TaAs2 (C2/m): calculated and measured properties

Density: calculated: PBE 9.983 g/cm³; r2SCAN+rVV10 10.24 g/cm³; r²SCAN 10.13 g/cm³; vdW-DF3-opt2 10.16 g/cm³; PBEsol 10.35 g/cm³ | expt.: 10.34 g/cm³ (NbAs2 type, X-ray density, X-ray diffraction)
Highest zone-center phonon (calculated without LO-TO splitting): calculated: r²SCAN 275 cm⁻¹; PET-OMAD-S+D3(BJ) (machine-learned potential) 285.3 cm⁻¹; PBEsol 279.3 cm⁻¹; PET-OMAD-S (machine-learned potential) 264.7 cm⁻¹ | expt.: 286 cm⁻¹ (by Raman scattering, on a single crystal); 286.3 cm⁻¹ (monoclinic, single crystal, 10 K, polarized Raman scattering)